Within PBEsol, yttrium scandium sulfide (YScS) (P4/nmm) is found to have a frequency of the lowest Γ-point optical mode (negative values denote imaginary frequencies) of 138.2 cm-1. BaAl2O4 (P6322) (+1.2% biaxial strain in the (0001) plane) was studied in MACE-MPA-0 (machine-learned potential), where its volume per atom equals 15.8 Å³ per atom. In the lab, unstrained BaAl2O4 (P6322) shows a volume of 14.82 Å³/atom (diffraction). the Zr-Au-In compound Zr3Au2In (P4/mmm) (uniaxial strain ∥ [001]: +1%) was studied in r²SCAN-L (remark: doubtful), where its E(ε) − E(0) equals 0.524 meV per atom. ordered Cd0.5Hg0.5S0.5Te0.5 (P3m1) (+1% isotropic strain within the (11-20) plane) was studied in Stillinger-Weber (force field), where its E(ε) − E(0) equals 1.510 meV per atom and its mean in-plane stress σ∥ (positive = tensile) equals 0.827 GPa.